Computed values

1. cubic BaTiO<sub>3</sub> in Pm-3m, no. 221: HSE06 theoretical E<sub>g</sub>^dir 3.287 eV [expt.: band gap = 3.41 eV (thermal gap from high-temperature equilibrium conductivity (above 600 C), conductivity minimum vs PO2)]
2. Mg<sub>8</sub>SSe<sub>7</sub> in P3m1, no. 156: revPBE0 theoretical E<sub>g</sub>^dir 4.516 eV
3. CsMnSb in P4/nmm, no. 129: PBEsol theoretical E<sub>g</sub>^dir 0.579 eV
4. chalcopyrite AgAlSe<sub>2</sub>: PBEsol theoretical E<sub>g</sub>^dir 1.079 eV [expt.: band gap = 2.55 eV]
5. TiO2 in Ama2, on the lattice of GeO2: HSE06 theoretical E<sub>g</sub>^dir 5.855 eV, median energy of optical transitions 8.637 eV [expt.: unstrained TiO2 (anatase, I41/amd): smallest direct gap = 3.98 eV (experiment quoted from earlier work)]
6. AgH<sub>4</sub>C<sub>2</sub>N<sub>3</sub>O<sub>2</sub> in P2<sub>1</sub>/c, no. 14: GW (G₀W₀@PBEsol) theoretical E<sub>g</sub>^dir 4.225 eV
7. RbIBr<sub>2</sub> in R-3m, no. 166: HSE06 theoretical E<sub>g</sub>^dir 3.276 eV
8. BaMoSe<sub>4</sub> in I4<sub>1</sub>/a, no. 88: GW (G₀W₀@HSE06) theoretical E<sub>g</sub>^dir 1.942 eV
9. Ca<sub>2</sub>ZnNSb in P2<sub>1</sub>/m, no. 11, biaxial ε<sub>∥</sub> = +0.5%, (100) plane: SCAN0 theoretical E<sub>g</sub>^dir 2.261 eV
10. H2Ca2O3 in P-3m1, -0.8% uniaxial strain along [11-20]: HSE06 theoretical E<sub>g</sub>^dir 5.684 eV, median energy of optical transitions 11.75 eV
11. NOClF<sub>4</sub> in I4cm, no. 108, under 0.5 GPa: HSE06+D3 theoretical E<sub>g</sub>^dir 3.696 eV
12. α-CO in P213: HSE06+D3 theoretical E<sub>g</sub>^dir 8.046 eV, stiffness matrix element C11 3.49 GPa, stiffness matrix element C12 3.21 GPa, stiffness matrix element C44 2.28 GPa [expt.: C11 = 2.41 GPa (α, 61 K, ultrasonic), C12 = 1.44 GPa (α, 61 K, ultrasonic)]
13. C<sub>2</sub>H<sub>7</sub>ClN<sub>4</sub>O<sub>4</sub>Se in P-1, no. 2: HISS theoretical E<sub>g</sub>^dir 4.455 eV
14. MgHg2ZnTe4 in P-4m2: HSE06 theoretical E<sub>g</sub>^dir 1.126 eV, modulus of rigidity (Hill average) 16.43 GPa, E<sub>VRH</sub> 43.49 GPa, stiffness matrix element C11 67.99 GPa, stiffness matrix element C12 21.69 GPa, stiffness matrix element C13 34.19 GPa
15. RbYbS<sub>2</sub> in P6<sub>3</sub>/mmc, no. 194: DD-PBE0 (remark: 4f levels left out) theoretical E<sub>g</sub>^dir 4.544 eV
16. AlPS<sub>2</sub>Se<sub>2</sub> in P1, no. 1: DD-r2SCANH theoretical E<sub>g</sub>^dir 3.450 eV
17. Ba4CaTe5 in R-3m: GW (G₀W₀@HSE06) theoretical E<sub>g</sub>^dir 3.183 eV
18. Sr<sub>2</sub>SH<sub>2</sub> in P-3m1, no. 164: r2SCAN theoretical E<sub>g</sub>^dir 3.418 eV
19. C<sub>28</sub>H<sub>14</sub>Cl<sub>2</sub>N<sub>4</sub> in P-1, no. 2, ε<sub>biax</sub> = +2.25% in the (001) plane, all other strains zero: CAM-B3LYP (remark: doubtful: the k-mesh, or the interpolation on it, may be too coarse) theoretical E<sub>g</sub>^dir 1.766 eV
20. InGa<sub>2</sub>Al<sub>3</sub>As<sub>6</sub> in P3m1, no. 156, lattice fixed to that of InGa<sub>2</sub>Al<sub>3</sub>P<sub>6</sub>: SOGGA11-X theoretical E<sub>g</sub>^dir 3.384 eV
21. Na2InBiI6 in R3, #146, +0.5% biaxial strain in the (0001) plane: B3PW91 theoretical E<sub>g</sub>^dir 2.693 eV
22. Al<sub>2</sub>F<sub>3</sub> in C2/m, no. 12: HSE06 (remark: doubtful) theoretical E<sub>g</sub>^dir 0.901 eV
23. CaTiP2O8 in C2/m, #12, +3.6% biaxial strain in the (100) plane, other dimensions held: CAM-B3LYP theoretical E<sub>g</sub>^dir 7.142 eV, median energy of optical transitions 15.16 eV
24. C<sub>4</sub>H<sub>7</sub>BrINS<sub>2</sub> in Cc, no. 9: LDA theoretical E<sub>g</sub>^dir 2.280 eV
25. C<sub>6</sub>H<sub>9</sub>N<sub>3</sub>S<sub>2</sub> in P2<sub>1</sub>, no. 4, biaxial ε<sub>∥</sub> = -2.4%, (001) plane: r2SCAN+D3(BJ) theoretical E<sub>g</sub>^dir 2.171 eV
26. AsSe<sub>2</sub> in C2/m, no. 12: LDA theoretical E<sub>g</sub>^dir 0.900 eV
27. SnGeO<sub>4</sub> in Cm, no. 8: optPBE-vdW theoretical E<sub>g</sub>^dir 1.078 eV
28. AlGaN<sub>2</sub> in P3m1, no. 156, [0001] axis strained uniaxially by +1.2%: SCAN theoretical E<sub>g</sub>^dir 3.211 eV
29. SiGeO4 in Cmmm: GW (G₀W₀@PBE) theoretical E<sub>g</sub>^dir 5.700 eV
30. Na<sub>2</sub>HgSnS<sub>2</sub>Te<sub>2</sub> in Fmm2, no. 42, [001] axis strained uniaxially by +1.5%: HSE06 theoretical E<sub>g</sub>^dir 0.954 eV
31. Na<sub>3</sub>Ag<sub>3</sub>As<sub>2</sub> in R-3m, no. 166: evGW@r2SCAN theoretical E<sub>g</sub>^dir 0.894 eV, median energy of optical transitions 2.734 eV
32. Cu<sub>4</sub>P<sub>3</sub>Se<sub>4</sub> in P-1, no. 2: PBEsol theoretical E<sub>g</sub>^dir 0.925 eV